Computed values

Experiment gives PbSe (Fm-3m) an electron affinity of 4.2 eV. According to WC, an atomically thin sheet of orthorhombic lead selenide [Cmcm, orthorhombic] (2 layers) has an electron affinity of 3.4 eV.
At the revTPSS level, the monoclinic In2Ga3As4Sb(010) surface [Cm, monoclinic] (4.2 Å film) shows an ionization energy of 5.1 eV.
Experimentally, Li3PO4 (Pmn21) has a density of 2.46 g/cm³ (lithiophosphate, measured specific gravity) and a = 6.13, c = 4.87 Å (powder X-ray diffraction, on the paper's own axes). At the DFT-PBEsol level, β-lithium phosphate shows a calculated density of 2.491 g/cm3, a mean nearest-neighbour (NN) spacing of 1.693 Å, a lattice constant a of 6.097 Å, a b of 5.228 Å, a c of 4.842 Å and a mean nearest-neighbour (NN) distance of phosphorus for a coordination number of 4 of 1.554 Å.
At the DFT-PBE level, Co substituting for Fe in marcasite FeTe2 [Pnnm] (12.5% Co) (remark: doubtful) shows a density of states N(E) averaged over approximately EF ± 0.4 eV of 0.387 states/eV per atom.
At the DFT-PBEsol level, a neutral Ti self-interstitial (Ti_i) in trigonal Ti3Mo3C2P4 [P-3m1, trigonal] (48-atom cell) shows a density of states N(E) averaged over approximately EF ± 0.4 eV of 0.418 states/eV per atom.
According to DFT-PBEsol, the (10-10) surface of AlVC2 [P63mc] (5.7 Å film) has a surface formation energy of 1.7 J m-2.
According to DFT-PBE, YSc2AlN4 [Pmmm] (remark: doubtful: the gap is so narrow that the bands may be inverted) has a directionally averaged hole effective mass (harmonic mean) of 0.374 m0.
According to DFT-HSE06, neutral Sn on the Se site (SnSe) (site 3 of 4) in a sheet of Sn2GeS2Se4 (27-atom cell) has a theoretical largest Eg near the Fermi energy of 0.871 eV and a theoretical ε(lowest unoccupied) − ε(highest occupied) of 0.365 eV.
According to DFT-PBEsol, the 2H-copper scandium oxide(11-20) surface [P6_3/mmc, hexagonal] (4.8 Å film) has a mean nearest-neighbour (NN) spacing of 1.880 Å, a film thickness measured between the outermost atomic centers of 3.071 Å and a minimum interatomic distance of 1.827 Å.
In experiments on PtSi (Pnma), the work function is 5.4 eV (approximate mid-value of reported values). At the DFT-PBEsol level, the (010) surface of orthorhombic PtSi [Pnma] (3.6 Å film) shows a work function of 5.0 eV.
According to DFT-PBEsol, the monoclinic zirconium nitride fluoride(001) surface [P2_1/c, monoclinic] (10.6 Å film) has a surface formation energy of 2.1 J m-2.
At the DFT-PBE level, trigonal Sn2Si5Ge [P3m1, trigonal] shows a volume of 24 Å³ per atom.
At the DFT-PBE level, tetragonal Cs2PbGeIBr5 [I4mm, tetragonal] shows a directionally averaged hole effective mass (harmonic mean) of 0.086 m0.
At the HSE06@PBE level, orthorhombic SnGe3Si2N8 [Imm2, orthorhombic] shows a theoretical largest Eg near the Fermi energy of 3.574 eV and a theoretical ε(lowest unoccupied) − ε(highest occupied) of 3.574 eV.
According to DFT-PBEsol, Pb substituting for In (site 2 of 3) in In3Al2P4As [Cm] (1 in 9) has a lattice constant a of 13.49 Å, a b of 4.076 Å, a c of 10.02 Å, an average bond length at the dopant site (4 nearest neighbors) of 2.701 Å and a lattice volume change on a per-atom basis of 1.409 %.
According to DFT-PBEsol, a sheet of InSbSe3 has a lattice constant a of 3.984 Å, a b of 6.885 Å, a mean nearest-neighbour (NN) spacing of 2.744 Å, a thickness t measured between outermost atomic centres of 6.526 Å and a mean nearest-neighbour (NN) distance of selenium for a coordination number of 3 of 2.779 Å.
At the DFT-PBEsol level, orthorhombic Ga3PAs2 [Imm2, orthorhombic] shows an enthalpy of formation of -0.3 eV/atom.
According to DFT-PBEsol, In substituting for Sn in SnSi2Ge3 [P3m1] (1 in 4) has a density of states N(E) averaged over approximately EF ± 0.4 eV of 0.104 states/eV per atom.
At the DFT-r2SCAN level, Al substituting for Ge in antifluorite Mg2Ge [Fm-3m] (1 in 8) shows a lattice constant a of 6.390 Å, an average bond length at the dopant site (8 nearest neighbors) of 2.779 Å and a lattice volume change on a per-atom basis of 1.750 %.
According to PET-OMAD-S+D3(BJ) (machine-learned potential), Pb4Hf3ZrS12 [Pm] has a volume of 21 Å³ per atom.
According to DFT-PBEsol, the rhombohedral In4GaP3As2(11-20) surface [R3m, rhombohedral] (8.3 Å film) has a surface formation energy of 0.6 J m-2.
At the HSE06@PBE level, the rhombohedral CdZnS2(11-20) surface [R3m, rhombohedral] (6.0 Å film) shows a theoretical Eg of 3.0 eV.
At the SevenNet-0 (machine-learned potential) level, cubic Sr2TaTiO6 [Fm-3m, cubic] shows an enthalpy of formation of -3.1 eV/atom.
At the DFT-PBE level, a neutral O vacancy (VO) (site 1 of 8) in monoclinic Mg2GaAl3O8 [Cm, monoclinic] (28-atom cell, from the pure elements) (remark: doubtful: it includes the strain energy of another functional's geometry) shows an E_form of 6.2 eV.